* PtO [P42/mmc]: SCAN average volume per atom 12.7 Å³ per atom [experiment: volume 12.34 Å³/atom (diffraction)]
* MoFeIn [I4mm]: PET-OMat-S (machine-learned potential) average volume per atom 16.0 Å³ per atom
* trigonal BaAlSiH [P3m1], -0.8% biaxial strain in the (0001) plane: PET-MAD-S 1.6 (machine-learned potential) average volume per atom 21.0 Å³ per atom
* Mo4Te7S [Cm], -1.5% biaxial strain in the (001) plane: rev-vdW-DF2 average volume per atom 23.9 Å³ per atom
* θ-Ga2Cu: PET-OMat-S (machine-learned potential) average volume per atom 17.0 Å³ per atom [experiment: volume 15.59 Å³/atom (diffraction)]
* YScO3 [R-3c], at 6 GPa: MACE-MPA-0 (machine-learned potential) average volume per atom 12.3 Å³ per atom
* tetragonal GeSb2Te4 [I-4m2]: DFT-LDA average volume per atom 30.5 Å³ per atom
* cubic Ba2GaTaO6 [Fm-3m]: DFT (PBEsol) average volume per atom 13.0 Å³ per atom
* monoclinic GeSi2 [C2/m], +3.6% uniaxial strain along [100]: MACE-MPA-0 (machine-learned potential) average volume per atom 21.7 Å³ per atom
* tetragonal InGe [I-4m2]: r2SCAN meta-GGA average volume per atom 22.6 Å³ per atom
* trigonal Ag7In3 [P3m1]: DFT-LDA average volume per atom 18.1 Å³ per atom
* Na2AgCuO4 [Amm2], +1% biaxial strain in the (100) plane: DFT (PBE) average volume per atom 15.0 Å³ per atom
* orthorhombic Sc3CoC4 [Immm], -2% biaxial strain in the (001) plane: DFT (PBE) average volume per atom 10.8 Å³ per atom [experiment: unstrained Sc3CoC4 (Immm): volume 11.11 Å³/atom (293 K, diffraction)]
* monoclinic ordered In0.75Al0.25Sb0.75As0.25 [Pm], +2.4% uniaxial strain along [010]: PBE+D3(BJ) average volume per atom 31.9 Å³ per atom
* rhombohedral ordered Ga0.5Al1.5O3 [R-3]: DFT (PBEsol) average volume per atom 9.3 Å³ per atom
* TiO2 [P3221]: GFN1-xTB (tight binding) average volume per atom 17.0 Å³ per atom [experiment: TiO2 (P42/mnm): volume 10.39 Å³/atom (diffraction)]
* orthorhombic Cr11MnP6 [Imm2]: DFT (PBE) average volume per atom 11.7 Å³ per atom
* cubic NaTaO3 [Pm-3m], +3% biaxial strain in the (001) plane: DFT-LDA average volume per atom 12.7 Å³ per atom [experiment: unstrained NaTaO3 (Pm-3m): volume 12.15 Å³/atom (diffraction)]
* rhombohedral Li2NbBiO6 [R3], R3 order with 70% unlike pairs: DFT (PBEsol) average volume per atom 11.8 Å³ per atom
* B2 VMn: TPSS average volume per atom 11.6 Å³ per atom [experiment: volume 12.19 Å³/atom (diffraction)]
* ZnPt [P213]: DFT (PBEsol) average volume per atom 14.4 Å³ per atom [experiment: ZnPt (P4/mmm): volume 14.40 Å³/atom (diffraction)]
* HfC [P3m1]: DFT (PBE) average volume per atom 16.4 Å³ per atom
* chalcopyrite MgSiAs2 [I-42d]: DFT-LDA average volume per atom 22.9 Å³ per atom
* trigonal ordered CdSe0.5Te0.5 [P-3m1]: r2SCAN meta-GGA average volume per atom 25.5 Å³ per atom
* β-HGaO2, at 10 GPa: DFT (PBE) average volume per atom 7.7 Å³ per atom [experiment: HGaO2 (Pnma) at ambient pressure: volume 8.19 Å³/atom (diffraction)]
* Pt6ZnSn [P4/mmm], -1.2% uniaxial strain along [001]: DFT (PBE) average volume per atom 15.9 Å³ per atom
* orthorhombic Na3SbAs2Cl2 [Fmm2]: DFT (PBEsol) average volume per atom 23.6 Å³ per atom
* tetragonal Ti2WAl9 [P4/mmm], -1.6% uniaxial strain along [001]: DFT (PBEsol) average volume per atom 15.2 Å³ per atom
* tetragonal ordered Zn0.5Cd0.5O [P4/mmm], at 6 GPa: PET-OMat-S (machine-learned potential) average volume per atom 11.7 Å³ per atom
* rhombohedral ordered Mg0.625Zn0.375O [R3m]: DFT (PBEsol) average volume per atom 9.5 Å³ per atom
* NiB [Cmcm]: WC average volume per atom 7.9 Å³ per atom [experiment: volume 8.02 Å³/atom (diffraction)]
* Ga4P3Sb [Amm2]: WC average volume per atom 22.5 Å³ per atom